Within r²SCAN, InSbS2 (P1) is found to have a volume of 26.9 Å³ per atom.

palladium monohydride (R-3m) was studied in r²SCAN, where its volume equals 9.4 Å³ per atom. In the lab, PdH (Fm-3m) shows a volume of 8.12 Å³/atom (diffraction).

CeHg3Se2F6 (P321) was studied in r2SCAN+D4, where its volume equals 17.8 Å³ per atom.

Within r²SCAN, BiCuTe2 (P3m1) is found to have a volume of 29.6 Å³ per atom.